{"compound": "Ni4Hg3Sn3", "space_group": "P2/m", "method": "PET-OMat-S (machine-learned potential)", "formation enthalpy [eV per atom]": 0.0}
{"compound": "K2 Ni6 O7", "space_group": "P42/mnm, no. 136", "method": "r2SCAN", "magnetic moment [Bohr magnetons per atom]": 0.0}
{"compound": "ordered GaTe0.5Se0.5", "space_group": "P3m1, no. 156", "method": "r2SCAN+D3(BJ)", "harmonic mean of the directional hole effective masses [mₑ]": 0.190}
{"compound": "Ba2CaWO6", "space_group": "I4/m", "system": "-4.5% biaxial strain in the (110) plane", "measured": "unstrained Ba2CaWO6 (I4/m): optical gap 3.6 eV (at room temperature, from the onset of optical absorption)", "method": "r2SCAN", "computed Eg^dir [eV]": 3.463}
{"compound": "HfTi2MoSi8", "space_group": "Pm", "method": "PET-OMAD-S (machine-learned potential)", "bulk modulus [GPa]": 142}
{"compound": "C40 vanadium disilicide", "space_group": "P6422, no. 181", "measured": "formation enthalpy -112.4 kJ/mol (powder, high-temperature calorimetry)", "method": "PBE", "formation enthalpy [eV per atom]": -0.5}
{"compound": "CaCuO2", "space_group": "P4/mmm", "system": "+2.4% biaxial strain in the (001) plane", "measured": "unstrained CaCuO2 (P4/mmm): band gap 1.5 eV", "method": "r2SCAN", "computed band gap [eV]": 0.0}
{"compound": "SrHfO3", "space_group": "R3m", "method": "PBEsol", "ΔE relative to P4mm [meV/atom]": 0.06}